DFT results

When Pb5Se2I6 [C2/m] is calculated with r2SCAN+rVV10, the volume is 37 Å³ per atom.
When tetragonal MnCo2In3 [P4/mmm] is calculated with DFT-LDA, the density of states within about 0.2 eV of the Fermi level is 0.600 states/eV per atom, the spin polarisation near the Fermi level is -13.39 %, the largest spin moment on one atom is 2.714 μB, the magnetocrystalline anisotropy (positive for an easy axis) is 0.104 meV/atom, the magnetocrystalline anisotropy per volume (positive for an easy axis) is 1.143 MJ/m³ and the orbital moment of the most magnetic element is 0.034 μB.
When anti-CdCl2-type Y2C is calculated with DFT (PBEsol), the volume is 22 Å³ per atom. Experiment gives it a volume of 22.71 Å³/atom (diffraction).
We ran PET-MAD-S 1.6 (machine-learned potential) on tetragonal BaLiSeF [P4/nmm] and found that its formation energy is -2.8 eV per atom.
When CsK5Sb2 [P3m1] is calculated with rev-vdW-DF2, the calculated smallest direct gap is 0.322 eV.
We ran r2SCAN meta-GGA on tetragonal Cu2CdSiSe4 [I-42m] and found that its volume is 22 Å³ per atom.
We ran HSE06 hybrid DFT on tetragonal Be2Cd3SSe4 [I-4m2] (-3% biaxial strain in the (001) plane) and found that its strain normal to the (001) plane is 3.103 %.
When orthorhombic FeB [Cmcm] (+0.5% uniaxial strain along [010]) is calculated with DFT (PBEsol), the volume is 8 Å³ per atom. Experiment gives unstrained FeB (Pnma) a volume of 8.23 Å³/atom (300 K, diffraction).